First-principles data

HfV₂SiC₄ [P3m1, #156] / HSE12 / lowest optical phonon at the zone centre (negative if imaginary) 73.71 cm⁻¹
CsAcTeSe [R3m, #160], under uniaxial strain of -0.5% in the [112̄0] direction / r2SCAN meta-GGA / mean transverse strain 0.135 %
Ca₃InO [Pm3̄m, #221] / r2SCAN meta-GGA / energy of formation -1.57 eV per atom
Ru₃RhSn₈ [P422, #89] / GGA-PBEsol / density of states within about 0.4 eV of the Fermi level 0.571 states/eV per atom
MnFeB₂ [Amm2, #38], +4.5% (001) biaxial strain / GGA-PBEsol / net moment 0.77 μB per atom [experiment: unstrained MnFeB2 (alloy, Pnma): saturation moment per atom = 0.6816 μB (magnetometry)]
Al₂B₂NAs₃ [Cm, #8] / r2SCAN meta-GGA / density 4.044 g/cm³ / mean distance to the nearest neighbour 1.901 Å / lattice constant a 12.31 Å / lattice constant b 3.475 Å / lattice constant c 6.451 Å / β of the conventional cell 110.7 °
La₂AuSi [Amm2, #38] / r2SCAN meta-GGA / resistivity at 300 K 117.4 μΩ cm
Ba₆NaCd₂In₃ [Immm, #71] / HISS (remark: doubtful: it includes the strain energy of another functional's geometry) / energy of mixing from Ba2CdIn and Ba2NaIn in the Fm-3m structure -6.176 meV/atom
InGaPAs [Pmm2, #25], under uniaxial strain of -2.4% in the [001] direction / PET-OMat-S+D3(BJ) (machine-learned potential) / energy relative to the unstrained cell 2.607 meV/atom / uniaxial stress, positive in tension -1.385 GPa
CaHgF₄ [P4/mmm, #123] / GGA-PBEsol / volume 13.8 Å³ per atom
IrRuO₄ [Cmmm, #65], m/n superlattice, m = 1, n = 1 / SevenNet-l3i5 (machine-learned potential) / energy of formation -0.90 eV per atom
Al2Te2BrI [Cm] / HSE06+D3 (remark: without LO-TO splitting) / top optical phonon 445 cm⁻¹